As measured, NbN (Fm-3m) has a C44 of 117 GPa (295 K, neutron scattering). NbN (Fm-3m) was studied in MS2, where its elastic modulus C33 equals 730 GPa, its elastic modulus C44 equals 76.1 GPa and its elastic modulus C66 equals 76.1 GPa.